| Compound | Symmetry | Theory | Remark | Result | observed |
|---|---|---|---|---|---|
| Co$_{2}$Pt$_{9}$ | I4/mmm | DFT (r2SCAN) | - | E$_{f}$ -0.08 eV atom⁻¹ | - |
| Zn$_{2}$Ti$_{3}$O$_{8}$ | P6$_{3}$mc | r2SCAN+rVV10 | - | volume per atom 10.8 Å3/atom | - |
| CuF2 | Cmc21 | HSE06+D3 | - | maximum on-site magnetic moment 0.81 μB; J$_{s}$ 0.00 T; lowest energy among non-FM spin configurations, referenced to FM -6 meV per magnetic atom | CuF2 (monoclinic distorted rutile, P21/c): ordered moment = 0.75 μB (for Cu, neutron powder diffraction) |
| Sr$_{3}$TeO$_{6}$ | P$\bar{1}$ | derived from HSE06, and from the study of self-trapping (r2SCAN, with the carrier's self-interaction removed), with any spin-orbit correction | - | calculated bandgap with any SOC correction, minus the depth of the electron polaron level 2.74 eV | - |
| α-BaTi(PO$_{4}$)$_{2}$ | - | DFT (r2SCAN) | - | E$_{f}$ -2.97 eV atom⁻¹ | - |
| Ba$_{3}$SrTe$_{2}$Se$_{2}$ | R$\bar{3}$m | r2SCAN+rVV10 | - | calculated electronic band gap 1.91 eV | - |
| Ti$_{12}$AgC$_{8}$O$_{8}$ | R$\bar{3}$m | DFT (r2SCAN) | - | net spin moment 0.00 μ_B/atom | - |
| Hg$_{2}$SiS$_{4}$(001) | I$\bar{4}$2m | HSE06, as a correction to r2SCAN+rVV10 | about 0.4 eV less on a face of like energy; the crystal distorts in a learned potential | HSE06 E$_{vac}$ − E$_{VBM}$ at the most stable surface 6.73 eV; EA (HSE06) 4.65 eV | - |